Computed values

Task: estimate the DFT-HSE06 result for a randomly mixed alloy of Li0.25Ag0.75TaO3 (No. 161).
Answer: computed energy gap 3.71 eV

Task: estimate the DFT-r2SCAN result for monoclinic BaSF (No. 12).
Answer: computed energy gap 2.76 eV
Experimentally, it has a band gap of 2.7 eV (optical reflectance).

Task: estimate the DFT-HSE06 result for phosphorus incorporated on the tellurium sublattice (PTe) in cubic zinc telluride (ZnTe) (No. 216).
Answer: acceptor level (−1/0) above Ev 0.07 eV and acceptor level (−1/0) below Ec 2.24 eV
As measured, ZnTe (F-43m) has a defect level above the valence band of 63.5 meV (for P, acceptor).

Task: estimate the DFT-HSE06 result for the (100) surface of Ga4AsP3 (P-43m) (ending in half a plane of AsP over 2 Ga, from the bulk band edges).
Answer: CBM depth below vacuum 3.75 eV

Task: estimate the r²SCAN+U result for the triclinic nickel metavanadate(110) surface (outermost layer O, subsurface half a layer of O, O, V and V2O2).
Answer: outward relaxation of surface O atoms relative to the slab center -0.02 Å

Q: What does DFT-HSE06 give for the antimony–silicon complex (Sb_Si–Si_i) in diamond cubic silicon (No. 227) (remark: Sb_Si–Si_i(+1) is lower with its parts further apart)?
A: The double donor level (+1/+2) above Ev is 0.35 eV, the double donor level (+1/+2) below Ec is 0.79 eV, the donor level (0/+1) above Ev is 0.81 eV and the donor level (0/+1) below Ec is 0.34 eV.

Q: What does DFT-r2SCAN give for a random alloy of CaSn0.75Ru0.25O3 (Pnma)?
A: The heat of formation is -2.38 eV atom⁻¹.

Q: What does DFT-r2SCAN give for the tetragonal Sr2Ti2O5(100) surface (No. 123) (outermost layer Sr2O2, subsurface Ti2O3)?
A: The WF is 1.36 eV.

Task: estimate the DD-RSH-CAM result for bromine incorporated on the tellurium sublattice (BrTe) in trigonal BiSiTe3 (No. 162).
Answer: transition level (−1/+1) above Ev 0.84 eV and transition level (−1/+1) below Ec 0.31 eV

Q: What does DFT-HSE06 give for the (001) surface of BiAlS3 (P21/c) (ending in S over Al, from the bulk band edges)?
A: The ionization potential is 6.42 eV.

Q: What does r²SCAN with HSE06 band edges give for Se on S's site in Zn3Se2S (Cc) (in the growth that favours it most)?
A: The formation energy in the 0 charge state with the Fermi level at the valence band maximum is -0.03 eV.

Task: estimate the DFT-r2SCAN result for Co as a dilute alloying solute in titanium silicon carbide MAX phase (remark: it replaces Si; with a chemical potential of -0.65 eV for the replaced atom).
Answer: enthalpy of dissolution of the solute from its elemental form 0.73 eV

Q: What does r²SCAN+rVV10 give for matlockite-type CaIF (P4/nmm)?
A: The computed energy gap is 4.62 eV.

Q: What does DFT-HSE06 give for the orthorhombic InWO4(331) surface (No. 65) (outermost layer O, subsurface InWO2, from the bulk band edges)?
A: The CBM depth below vacuum is 4.56 eV.

Task: estimate the r²SCAN with HSE06 band edges result for N vacancy in Zn3WN4 (Pmn21) (site 2a at 0 0.14 0.62) (remark: further charges may be stable).
Answer: double donor level (+1/+2) above Ev 0.58 eV, double donor level (+1/+2) below Ec 3.26 eV, donor level (0/+1) above Ev 2.37 eV, donor level (0/+1) below Ec 1.47 eV, acceptor level (−1/0) above Ev 2.75 eV and acceptor level (−1/0) below Ec 1.10 eV

Task: estimate the DFT-HSE06 result for the aluminum–vacancy complex (AlGa–VGa) in wurtzite gallium nitride.
Answer: total magnetisation (charge state -1) 2 μB, total magnetisation (charge state -2) 1 μB and total magnetisation (charge state -3) 0 μB